- cubic Mg6MnVS8 [Fm-3m, cubic]: GGA-PBE max. atomic moment 4.20 μ_B, saturation magnetisation μ_0M_s 0.00 T, energy of the lowest non-ferromagnetic order relative to the ferromagnetic state -23 meV per magnetic atom
- hexagonal cesium manganese iodide [P63/mmc, hexagonal]: r2SCAN+U+rVV10 max. atomic moment 4.60 μ_B, saturation magnetisation μ_0M_s 0.00 T, energy of the lowest non-ferromagnetic order relative to the ferromagnetic state -23 meV per magnetic atom [measured: ordered moment = 3.7 μB (powder, for Mn, neutron diffraction)]
- triclinic RbMn2AlO6 [P1, triclinic]: r2SCAN+rVV10 (remark: the magnetic order is undecided) max. atomic moment 2.55 μ_B, saturation magnetisation μ_0M_s 0.50 T, energy of the lowest non-ferromagnetic order relative to the ferromagnetic state 0.0 meV per magnetic atom
- cubic Ru2TaSi [Fm-3m, cubic]: GGA-PBE max. atomic moment 0.08 μ_B, saturation magnetisation μ_0M_s 0.04 T, magnitude of the spin polarization at the Fermi level 10 %, energy of the lowest non-ferromagnetic order relative to the ferromagnetic state 0.0 meV per magnetic atom
- monoclinic KCrP2Se7 [C2, monoclinic]: r²SCAN max. atomic moment 2.87 μ_B, saturation magnetisation μ_0M_s 0.00 T, energy of the lowest non-ferromagnetic order relative to the ferromagnetic state -3 meV per magnetic atom
- hexagonal KLi3Eu2P3 [P-6m2, hexagonal]: r²SCAN max. atomic moment 6.60 μ_B, saturation magnetisation μ_0M_s 0.00 T, magnitude of the spin polarization at the Fermi level 0.0 %, energy of the lowest non-ferromagnetic order relative to the ferromagnetic state -1 meV per magnetic atom
- Ba3Sr6Pd [P-1]: r²SCAN max. atomic moment 0.03 μ_B, saturation magnetisation μ_0M_s 0.01 T
- monoclinic Na5Bi4Se9 [C2/m, monoclinic]: r²SCAN (remark: the magnetic order is undecided) max. atomic moment 0.09 μ_B, saturation magnetisation μ_0M_s 0.01 T, magnitude of the spin polarization at the Fermi level 12 %, energy of the lowest non-ferromagnetic order relative to the ferromagnetic state 3 meV per magnetic atom
- trigonal La2UC2 [P-3m1, trigonal]: r2SCAN+rVV10 max. atomic moment 0.54 μ_B, saturation magnetisation μ_0M_s 0.00 T, magnitude of the spin polarization at the Fermi level 0.0 %, energy of the lowest non-ferromagnetic order relative to the ferromagnetic state -8 meV per magnetic atom
- trigonal FeAs2O6 [P-31m, trigonal]: r2SCAN+U max. atomic moment 3.55 μ_B, saturation magnetisation μ_0M_s 0.00 T, energy of the lowest non-ferromagnetic order relative to the ferromagnetic state -4 meV per magnetic atom
- cubic sodium uranate(V) [Im-3, cubic]: r²SCAN max. atomic moment 0.91 μ_B, saturation magnetisation μ_0M_s 0.00 T, energy of the lowest non-ferromagnetic order relative to the ferromagnetic state -12 meV per magnetic atom [measured: NaUO3 (Pnma): ordered moment = 0.2 μB (for U, roughly, at a low temperature, by neutron diffraction, on a powder)]
- triclinic manganese(III) hydroxide [P1, triclinic]: r2SCAN+rVV10 max. atomic moment 3.36 μ_B, saturation magnetisation μ_0M_s 0.90 T, magnitude of the spin polarization at the Fermi level 100 %, energy of the lowest non-ferromagnetic order relative to the ferromagnetic state 7 meV per magnetic atom
- orthorhombic CrTiOCl7 [Fmm2, orthorhombic]: GGA-PBE max. atomic moment 1.63 μ_B, saturation magnetisation μ_0M_s 0.03 T, energy of the lowest non-ferromagnetic order relative to the ferromagnetic state 0.0 meV per magnetic atom
- orthorhombic Ba2RhCuAs2 [Pmmn, orthorhombic]: r²SCAN max. atomic moment 0.15 μ_B, saturation magnetisation μ_0M_s 0.02 T, magnitude of the spin polarization at the Fermi level 37 %, energy of the lowest non-ferromagnetic order relative to the ferromagnetic state 6 meV per magnetic atom
- cubic TlCuF3 [Pm-3m, cubic]: r²SCAN max. atomic moment 0.77 μ_B, saturation magnetisation μ_0M_s 0.17 T, magnitude of the spin polarization at the Fermi level 100 %, energy of the lowest non-ferromagnetic order relative to the ferromagnetic state 19 meV per magnetic atom
- tetragonal Ce2Y3Sb3 [P4/mmm, tetragonal]: GGA-PBE max. atomic moment 0.42 μ_B, saturation magnetisation μ_0M_s 0.00 T, magnitude of the spin polarization at the Fermi level 0.0 %, energy of the lowest non-ferromagnetic order relative to the ferromagnetic state -1 meV per magnetic atom
- orthorhombic GdC4 [Immm, orthorhombic]: r²SCAN (remark: the magnetic order is undecided) max. atomic moment 6.94 μ_B, saturation magnetisation μ_0M_s 0.00 T, magnitude of the spin polarization at the Fermi level 0.0 %, energy of the lowest non-ferromagnetic order relative to the ferromagnetic state -1 meV per magnetic atom
- orthorhombic CaNiMn2O6 [Cmmm, orthorhombic]: r2SCAN+U (remark: the magnetic order is undecided) max. atomic moment 2.69 μ_B, saturation magnetisation μ_0M_s 0.69 T, energy of the lowest non-ferromagnetic order relative to the ferromagnetic state 0.7 meV per magnetic atom
- orthorhombic RbGd2F7 [Aem2, orthorhombic]: GGA-PBE max. atomic moment 6.83 μ_B, saturation magnetisation μ_0M_s 1.08 T, energy of the lowest non-ferromagnetic order relative to the ferromagnetic state 0.0 meV per magnetic atom
- tetragonal K5Mn3F12 [P4/m, tetragonal]: r2SCAN+U max. atomic moment 4.21 μ_B, saturation magnetisation μ_0M_s 0.15 T, energy of the lowest non-ferromagnetic order relative to the ferromagnetic state -26 meV per magnetic atom
- monoclinic nickel molybdate [C2/m, monoclinic]: r2SCAN+U (remark: the magnetic order is undecided) max. atomic moment 1.71 μ_B, saturation magnetisation μ_0M_s 0.30 T, energy of the lowest non-ferromagnetic order relative to the ferromagnetic state 0.0 meV per magnetic atom [measured: ordered moment = 1.45 μB (for Ni, 1.5 K, neutron powder diffraction)]
- orthorhombic BaGdCuSe3 [Cmcm, orthorhombic]: r2SCAN+rVV10 max. atomic moment 6.97 μ_B, saturation magnetisation μ_0M_s 0.00 T, energy of the lowest non-ferromagnetic order relative to the ferromagnetic state -1 meV per magnetic atom
- rhombohedral Ni3Cr2S6 [R-3, rhombohedral]: r2SCAN+rVV10 max. atomic moment 2.61 μ_B, saturation magnetisation μ_0M_s 0.28 T, energy of the lowest non-ferromagnetic order relative to the ferromagnetic state -90 meV per magnetic atom
- tetragonal Na3(O2)2 [P-4m2, tetragonal]: r²SCAN max. atomic moment 0.18 μ_B, saturation magnetisation μ_0M_s 0.13 T, magnitude of the spin polarization at the Fermi level 100 %, energy of the lowest non-ferromagnetic order relative to the ferromagnetic state 1 meV per magnetic atom